Calculated properties

- ferroelectric LiNbO₃: HSE06 computed bandgap energy 4.86 eV [lab value: band gap = 4.0 eV (approximate value)]
- CuS, freestanding sheet: PBE+D2 computed bandgap energy 0.00 eV
- (101)-oriented tetragonal PtCuAl₄ surface (P4/mmm, no. 123), 10.1 Å thick: PBEsol computed bandgap energy 0.00 eV
- orthorhombic SnSe (Pnma, no. 62), freestanding sheet, 2 monolayers: LDA computed bandgap energy 0.84 eV [lab value: SnSe (alpha phase, Pnma): band gap = 1.4 eV (few layers, film, 6 layers, 4.2 K, scanning tunneling spectroscopy)]
- chalcopyrite CuGaSe₂ (I-42d, no. 122): HSEsol computed bandgap energy 1.03 eV [lab value: band gap = 1.7 eV (experimental value quoted from Samanta)]
- (010)-oriented monoclinic Pt₃TeSSe₄ surface (Cm, no. 8), 7.6 Å thick: PBEsol computed bandgap energy 0.00 eV
- orthorhombic MgCdPbO₄ (Imma, no. 74): LDA computed bandgap energy 0.00 eV
- trigonal BeCl₂ (P-3m1, no. 164), freestanding sheet, 1-layer-thick film: HSE06 computed bandgap energy 7.34 eV
- orthorhombic Na₂Mg₂SbAs (Pmma, no. 51): LDA computed bandgap energy 0.86 eV
- (100)-oriented orthorhombic PtNi₅ surface (Cmmm, no. 65), 7.2 Å thick: PBE computed bandgap energy 0.00 eV
- wurtzite InN (P63mc), (10-10) surface, 6.1 Å film: PBEsol computed bandgap energy 0.62 eV [lab value: bulk InN (wurtzite, P63mc): band gap = 0.7 eV (298 K, approximate)]
- (11-20)-oriented rhombohedral ordered AlP₀.₂As₀.₈ surface (R3m, no. 160), 8.0 Å thick: PBE+D3(BJ) computed bandgap energy 1.24 eV
- trigonal ordered AlSe₀.₅S₀.₅ (P-3m1, no. 164), freestanding sheet, 3 monolayers: HSE06@PBE computed bandgap energy 2.23 eV
- HfSiO4 (P-421m), (100) surface, 9.0 Å film: HSE06 computed bandgap energy 6.38 eV [lab value: bulk HfSiO4 (amorphous): band gap = 6.0 eV]
- hexagonal BN (P-6m2, no. 187), freestanding sheet, 1-layer-thick film: optB86b-vdW computed bandgap energy 4.24 eV [lab value: BN (P-6m2): optical gap = 6.1 eV (film, 1 layer, 10 K, deep-UV reflectance and photoluminescence)]
- orthorhombic ordered Ga₀.₅Al₀.₅N (Pmc2₁, no. 26): PBEsol computed bandgap energy 2.84 eV